germanium nitride (Ge3N4) [Imma] was studied in DFT (r2SCAN), where its net moment equals 0.0 μB per atom.

Within DFT (PBEsol), LaThCo2Ni8 [P6/mmm] is found to have a bulk modulus of 165 GPa.

Within DFT (r2SCAN), Sr2Pb [Pnma] is found to have an energy of formation of -0.7 eV per atom.

MnMoF5 [P1] was studied in r2SCAN+U, where its density equals 3.98 g/cm³.

manganese arsenide (MnAs) [P6_3/mmc] was studied in DFT (r2SCAN), where its density equals 5.03 g/cm³, its energy above competing phases equals 136 meV/atom, its cohesive energy equals 3.36 eV/atom and its states at Fermi level equals 0.25 per eV per atom. As measured, MnAs (phase not stated) has a density of 6.18 g/cm³ (hexagonal).

NaCl-type hafnium carbide was studied in DFT (r2SCAN), where its energy of formation equals -1.1 eV per atom. In experiments on HfC (Fm-3m), the formation enthalpy is -208 kJ/mol (298 K).

Within DFT (r2SCAN), Ba2SmMgN3 [Cm] is found to have a density of 5.63 g/cm³, an energy above competing phases of 100 meV/atom and a states at Fermi level of 0.23 per eV per atom.

Within DFT (r2SCAN), MnAlSi2 [Cmc2_1] is found to have a computed least direct gap of 0.43 eV.

Ti2NiB2 [Cmmm] (compare: mixture) was studied in DFT (PBEsol), where its volume in PBEsol equals 10.29 Å³ per atom, its formation energy in PBEsol equals -0.817 eV per atom and its largest moment on an atom in PBEsol equals 0.00 μB.

Fe5Si3 [Cmmm] was studied in DFT (r2SCAN), where its energy of formation equals -0.2 eV per atom. Experimentally, Fe5Si3 (P63/mcm) has a formation enthalpy of -0.317 eV/atom (298 K).

The (233) facet of MnFeB [Ima2] was studied in DFT (r2SCAN), where its surface energy equals 2.6 J/m².

Within DFT (r2SCAN), the (101) facet of RuCuZn2 [I4/mmm] is found to have a work function of 4.4 eV.